Simulation summary

- intermetallic VPd<sub>2</sub>Zn in P4/mmm, no. 123: r²SCAN electronic density of states near the Fermi level (within about 0.2 eV) 0.579 states/eV per atom, mean carrier speed at the Fermi energy 4.282 10⁵ m/s
- intermetallic Sc<sub>2</sub>RuIn in P4/mmm, no. 123, P = 6 GPa: PET-OMAD-S (machine-learned potential) volume 18 Å³ per atom; vs measured: Sc2RuIn (P4/mmm) at ambient pressure: volume 19.23 Å³/atom (293 K, diffraction)
- intermetallic SrHfIrAl in F-43m, no. 216: GGA-PBEsol (remark: without LO-TO splitting) top zone-centre optical mode 269 cm⁻¹
- LiCa4B3N6 in Im-3m: HSE (remark: without LO-TO splitting) top zone-centre optical mode 1775 cm⁻¹
- Zn3MoN4 in Pmn21, -3% biaxial strain in the (001) plane: r²SCAN volume 12 Å³ per atom; vs measured: unstrained Zn3MoN4 (Pmn21): volume 12.33 Å³/atom (295 K, diffraction)
- lithium zirconium sulfide Li<sub>4</sub>ZrS<sub>4</sub> in I-42m, no. 121: HSE (remark: without LO-TO splitting) top zone-centre optical mode 461 cm⁻¹
- InLi2RbBr5Cl in P1, 4 GPa: GGA-PBEsol (remark: without LO-TO splitting) top zone-centre optical mode 347 cm⁻¹
- MoWO<sub>4</sub>Cl<sub>4</sub> in Pm, no. 6: SCAN+rVV10 volume 23 Å³ per atom